Computed values

Crystal, Space group, System, Functional, Remark, Result, measured
TiMo2Zr6N3 (titanium molybdenum zirconium nitride), "C2/m, #12", -, r2SCAN meta-GGA, -, average distance from Mo to its 2 nearest neighbors 2.028 Å; average distance from Ti to its 2 nearest neighbors 1.967 Å, -
MgBaS2O8, "R-3, #148", -, MN12-L, -, calculated band gap 6.8 eV, -
alpha-titanium, -, +0.5% (10-10) biaxial strain, DFT (PBEsol), -, electron-phonon interaction constant lambda 0.606; electron mean free path at 300 K 2.609 nm, "unstrained Ti (P63/mmc): electron–phonon coupling constant = 0.38 (by McMillan's formula, from Tc and Debye temperature, mu* = 0.13)"
Sn2Pb3Se2Te3, "R3m, #160", -, DFT (PBEsol), -, cell length a 4.416 Å; lattice parameter c 54.05 Å; ρ 7.640 g/cm3; mean NN distance 3.085 Å, -
YAlO3 (yttrium orthoaluminate), "P3m1, #156", -, DFT (PBEsol), -, elastic Debye temperature θD 415.4 K, -
Li-Ga compound Li2Ga, "Cmcm, #63", -1% strain applied along the [010] axis, PET-MAD-S 1.6 (machine-learned potential), -, lowest optical-branch frequency at the BZ center (negative for an imaginary mode) 72.69 cm^-1, -
Cu-Ni-In compound Cu2NiIn, "P4/mmm, #123", -, MACE-MPA-0 (machine-learned potential), -, single-crystal elastic constant C44 68.19 GPa; polycrystalline Poisson's ratio ν (Hill average) 0.327; vL (polycrystal) 4.478 km s⁻¹; aggregate shear-wave velocity VS 2.272 km s⁻¹; elastic Debye temperature θD 315.2 K, -
CsYIn2Cl6 (cesium yttrium indium chloride), "R3, #146", -, DFT (PBEsol), -, B0 14 GPa, -
Ru-Rh compound Ru7Rh, "Fm-3m, #225", -, MS2, -, atomic volume 13 Å³/atom, -
Cu3Si (tricopper silicide), "Pmm2, #25", -, HSE06 hybrid DFT, -, enthalpy of formation 0.0 eV atom⁻¹, Cu3Si (phase not stated): formation enthalpy = -13.6 kJ/mol
V-Ni compound VNi5, "C2/m, #12", "uniaxial ε_[001] = +1.5%, ε⊥ = 0", r2SCAN meta-GGA, without LO-TO splitting, top zone-centre optical mode 277 cm^-1, -
Sc-Co-Sn compound ScCo2Sn, "Fm-3m, #225", "(001) in-plane biaxial strain of +3%, no out-of-plane cell relaxation", r2SCAN meta-GGA, -, density of states within about 0.2 eV of the Fermi energy 0.755 states/eV per atom; average electron speed at the Fermi level 2.890 10⁵ m/s; spin polarisation in the vicinity of the Fermi level -31.18 %; largest on-site spin moment 1.044 Bohr magnetons; E_strained − E_unstrained 24.46 meV atom⁻¹; direction-averaged in-plane stress σip (positive for tension) 7.859 GPa, "unstrained ScCo2Sn (Fm-3m): ordered moment = 0.55 μB (for Co, magnetization at 5 K)"
C49 titanium disilicide, -, +4.5% strain applied along the [001] axis, r2SCAN meta-GGA, -, density of states within about 0.2 eV of the Fermi energy 0.263 states/eV per atom; E_strained − E_unstrained 23.98 meV atom⁻¹; uniaxial normal stress (compression negative) 11.78 GPa, -
Rb2NaGaI4 (rubidium sodium gallium iodide), "P2/m, #10", at a pressure of 1 GPa, mBEEF, -, atomic volume 41 Å³/atom, -
BeGeAs2, "I-42d, #122", -, PBEsol+D3(BJ), -, atomic volume 19 Å³/atom, -
MgO (magnesium oxide), -, +0.75% strain applied along the [111] axis, PET-OMat-S (machine-learned potential), -, atomic volume 10 Å³/atom, unstrained MgO (Fm-3m): volume = 9.44 Å³/atom (diffraction)